C4H5BrN2S (Pca21): theory against experiment

Volume. In the lab it is 13.18 Å³/atom (293 K, diffraction). Calculations give 12.7 Å³/atom with r2SCAN+rVV10.